DFT results

With r²SCAN0, we obtain for AlIn₂N₃ (Imm2) a calculated smallest direct gap of 2.532 eV.
Calculations on K₂CdSnS₄ (C2) with HSE06 yield a calculated smallest direct gap of 2.964 eV.
Calculations on ordered Sn₀.₅Ge₀.₅O₂ (I-4m2) (+1% biaxial strain in the (001) plane) with r²SCAN0 yield a calculated smallest direct gap of 4.883 eV.
When SrAl2O4 (P21) is measured, the band gap is 6.5 eV. Calculations on SrAl₂O₄ (Pnma) with HSE06 yield a calculated smallest direct gap of 6.271 eV.
Calculations on Sr2PbS3 (P-3m1) with HSE06 yield a calculated smallest direct gap of 2.783 eV.
In the lab, LaScO3 (Pnma) shows a band gap of 6.0 eV (onset of optical conductivity). With GW (G0W0 from HSE06), we obtain for orthorhombic LaScO3 (Pnma) a calculated smallest direct gap of 6.866 eV.
With HSE06+D3, we obtain for SrCaI4 (P2/m) (-1% biaxial strain in the (100) plane) a calculated smallest direct gap of 4.733 eV, an energy relative to the unstrained cell of 0.850 meV/atom and a mean in-plane stress, positive in tension of -0.301 GPa.
With r²SCAN+D3(BJ), we obtain for ordered Hf₀.₅Zr₀.₅S₂ (C2/m) (-1.5% uniaxial strain along [010]) a calculated smallest direct gap of 1.225 eV.
Calculations on Hf₂PbSiO₈ (Cmm2) (on the lattice of Hf2SnSiO8) with r²SCAN50 yield a calculated smallest direct gap of 6.759 eV.
With HSE06, we obtain for CsRbK4Te2H2 (I4/mmm) (-1.5% uniaxial strain along [110]) a calculated smallest direct gap of 3.180 eV.
Calculations on Ga3AlP3Sb (R3m) with HSE06 yield a calculated smallest direct gap of 0.673 eV and a hole mass (harmonic mean over directions) of 0.205 m_e.
Calculations on AlGaN2 (R3m) (+1.6% biaxial strain in the (0001) plane, other dimensions held) with M06-HF yield a calculated smallest direct gap of 10.26 eV.